Simulation summary

Formula, Space group, System, lab value, Theory, Result
KZnCoH₆, "P312, No. 149", pressure: 10 GPa, -, HSE06, computed minimum direct band gap 3.366 eV
C₂₄H₁₈N₆, "P-1, No. 2", -, -, SCAN+rVV10, computed minimum direct band gap 0.295 eV
Sr4Zr3TiO12, P4/mmm, at 2 GPa, -, PBEsol, computed minimum direct band gap 2.120 eV
15R-zinc monosulfide, -, -0.75% uniaxial deformation along [0001], "unstrained ZnS (phase not stated): hole mass = 0.59 m_e; unstrained ZnS (zincblende, F-43m): band gap = 3.68 eV (300 K)", HSE06, computed minimum direct band gap 3.381 eV; directional harmonic mean hole mass ⟨1/mh*⟩⁻¹ 0.439 m₀; E_strain 0.476 meV atom⁻¹; tension-positive uniaxial stress -1.070 GPa
monoclinic benzene (C₆H₆), -, "biaxial ε∥ = +1.5%, (001) plane", -, HSE06+D3, computed minimum direct band gap 5.441 eV; E_strain -0.114 meV atom⁻¹; half-trace of the in-plane stress tensor (compression negative) 0.131 GPa
CAuClSe, Cmcm, -1% biaxial strain in the (010) plane, -, HSE06+D3, computed minimum direct band gap 3.038 eV; directional harmonic mean hole mass ⟨1/mh*⟩⁻¹ 1.156 m₀
stannic sulfide (SnS₂), -, "2D slab, +1.2% equibiaxial in-plane strain", -, HSE06@PBE, computed minimum direct band gap 2.687 eV
WSSe, "P3m1, No. 156", "biaxial ε∥ = +1.5%, (0001) plane", "WSSe (alloy, P63/mmc): optical gap = 1.77 eV (1 layer, micro-photoluminescence peak)", N12-SX, computed minimum direct band gap 0.914 eV
Mg₂CdBN₃, "P6₃/mmc, No. 194", same cell size and shape as Mg₂ZnBN₃, -, HSE06, computed minimum direct band gap 0.499 eV
ordered Cs₀.₅Rb₁.₅Cd₂OS₂, "P1, No. 1", same cell size and shape as CsRb₃Cd₄O₂Se₄, -, HSE06, computed minimum direct band gap 2.646 eV
ordered In₀.₅Ga₀.₅As, "P3m1, No. 156", "biaxial ε∥ = +0.8%, (10-10) plane", "unstrained In0.5Ga0.5As (alloy, F-43m): band gap = 0.75 eV", HSE06, computed minimum direct band gap 0.396 eV
KInBr₃, "R3, No. 146", same cell size and shape as KInCl₃, -, PBEsol, computed minimum direct band gap 0.971 eV
C₄H₁₂F₄O₂Te₂Sn₂, "P-1, No. 2", -, -, DD-r2SCANH, computed minimum direct band gap 5.984 eV
diantimony trisulfide (Sb₂S₃), -, "2D slab, ε = +1.6% along the shortest lattice translation, zero transverse strain", -, HSE06@PBE, computed minimum direct band gap 2.088 eV
CH₃N₃O₂S, "P-1, No. 2", -, -, RS-DDH, computed minimum direct band gap 7.783 eV
Cd2GeSiN4, I-42m, +1.5% biaxial strain in the (001) plane, -, mBJ, computed minimum direct band gap 1.593 eV